DFT results

LDA gives rhombohedral NbTaC₂ (#166) (-1% isotropic strain within the (0001) plane) a lattice constant a of 3.098 Å, a lattice constant c of 15.47 Å, a density of 11.54 g/cm³, a mean distance to the nearest neighbour of 2.201 Å, a shortest distance from Ta to its first shell of neighbours of 2.197 Å and a longest distance from Ta to its first shell of neighbours of 2.197 Å.
PBE predicts that tetragonal Co₈YLuC₈ (#115) has a lattice constant a of 4.809 Å and a lattice constant c of 7.080 Å.
r²SCAN predicts that Ti2NbGe6 (C222) has a lattice constant a of 4.943 Å, a lattice constant b of 8.549 Å, a lattice constant c of 6.768 Å, a density of 7.250 g/cm³, a mean distance to the nearest neighbour of 2.660 Å and a shortest distance from Ge to its first shell of neighbours of 2.647 Å.
PBE+D3(BJ) gives tetragonal SnCdCa₂Cl₈ (#99) (under 4.5 GPa pressure) a lattice constant a of 4.827 Å, a lattice constant c of 12.38 Å, a density of 3.425 g/cm³, a mean distance to the nearest neighbour of 2.647 Å, a shortest distance from Ca to its first shell of neighbours of 2.628 Å and a longest distance from Ca to its first shell of neighbours of 3.414 Å.
PBE gives orthorhombic ZnGeN₂ (#33) a lattice constant a of 5.511 Å, a lattice constant b of 6.496 Å, a lattice constant c of 5.249 Å, a density of 5.869 g/cm³, a mean distance to the nearest neighbour of 1.919 Å and a shortest distance from Zn to another atom of 2.049 Å. In the lab, ZnGeN2 (Pna21) shows a = 6.45, b = 5.462, c = 5.193 Å (ordered orthorhombic, wurtzite-derived, powder X-ray diffraction, on the paper's own axes).
PBE gives trigonal SrGeMoO₆ (#149) a lattice constant a of 5.151 Å, a lattice constant c of 5.405 Å, a density of 4.709 g/cm³ and a mean distance to the nearest neighbour of 1.996 Å.
PBE predicts that a two-dimensional structure of W₂Se₃Te has a lattice constant a of 3.380 Å, a lattice constant b of 5.841 Å, a mean distance to the nearest neighbour of 2.580 Å and a height between the outermost atoms of 3.571 Å.
PBE+U predicts that cubic Mn₃As₄O₆F₆ (#217) has a lattice constant a of 8.426 Å.